DFT results

MACE-MPA-0 (machine-learned potential) predicts that CoPt2NiSi4 (Pm) has a volume of 13.6 Å³/atom.
PBE+D3(BJ) predicts that CuAu-ordered Ga₂AsP (P-4m2, no. 115) has a volume of 21.9 Å³/atom.
PBE+D4 gives tetragonal Al₂PAs (P-4m2, no. 115) a volume of 21.4 Å³/atom.
MACE-MPA-0+D3(BJ) (machine-learned potential) predicts that MgCdTe2 (P3m1) has a volume of 34.2 Å³/atom.
TPSS predicts that rhombohedral HfV₄C₂N₃ (R3m, no. 160) (under 8 GPa pressure) has a volume of 9.2 Å³/atom.
r²SCAN+rVV10 gives rhombohedral Y₂O₃ (R-3c, no. 167) a volume of 14.5 Å³/atom. Measurements on Y2O3 (Ia-3) find a volume of 14.89 Å³/atom (diffraction).
DFT-LDA gives tetragonal CaPbTi₂O₆ (P4/mmm, no. 123) a volume of 11.4 Å³/atom.
MACE-MPA-0 (machine-learned potential) predicts that hexagonal NiPd (P6₃/mmc, no. 194) has a volume of 13.4 Å³/atom.
r2SCAN meta-GGA predicts that tetragonal NbSiP (P4/nmm, no. 129) has a volume of 15.2 Å³/atom.
r2SCAN meta-GGA predicts that rhombohedral Si₂C₃ (R3m, no. 160) (under 12 GPa pressure) has a volume of 8.9 Å³/atom.
GGA-PBEsol predicts that orthorhombic Sc₃FeC₄ (Immm, no. 71) has a volume of 10.8 Å³/atom. Experiment gives it a volume of 11.16 Å³/atom (293 K, diffraction).
SevenNet-0 (machine-learned potential) predicts that monoclinic Ti₅Cr₂N₇ (C2/m, no. 12) (C2/m ordering, 48% unlike pairs) has a volume of 9.4 Å³/atom.
MACE-MPA-0 (machine-learned potential) predicts that rhombohedral Sn₃Si₂Ge₅ (R3m, no. 160) (+0.8% [0001] uniaxial strain) has a volume of 26.0 Å³/atom.
PET-OMat-S (machine-learned potential) predicts that fcc Fe (Fm-3m) (remark: not the ground state) has a volume of 10.3 Å³/atom. Measurements on Fe (Fm-3m) find a volume of 11.89 Å³/atom (diffraction).
r2SCAN meta-GGA predicts that rhombohedral GaAlNP (R3m, no. 160) (under 2.5 GPa pressure) has a volume of 14.8 Å³/atom.
r2SCAN meta-GGA gives triclinic InGaAl₂N₄ (P1, no. 1) a volume of 11.8 Å³/atom.
r2SCAN meta-GGA predicts that Th2N2Se (I4/mmm) has a volume of 20.6 Å³/atom.
GGA-PBEsol predicts that cubic InS (Fm-3m, no. 225) has a volume of 21.8 Å³/atom. Experimentally, InS (Pnnm) has a volume of 23.29 Å³/atom (diffraction).
RPBE+SOC predicts that hexagonal Mg₂Bi (P6/mmm, no. 191) has a volume of 27.7 Å³/atom.
CHGNet 0.3.0+D3(BJ) (machine-learned potential) predicts that BiSb3Te6 (R3m) (-4.5% biaxial strain in the (0001) plane) has a volume of 31.4 Å³/atom.
r2SCAN meta-GGA predicts that HfTiMo2N4 (Pmm2) has a volume of 10.2 Å³/atom.
GGA-PBEsol gives YAl2 (Fd-3m) a volume of 20.1 Å³/atom.
MACE-MPA-0 (machine-learned potential) gives tetragonal InSi₂TaO₈ (I-4m2, no. 119) a volume of 11.0 Å³/atom.
GGA-PBE gives hexagonal NaNbS₂ (P6₃/mmc, no. 194) (biaxial ε∥ = -1.5%, (10-10) plane) a volume of 17.7 Å³/atom. Experiment gives unstrained NaNbS2 (P63/mmc) a volume of 17.81 Å³/atom (diffraction).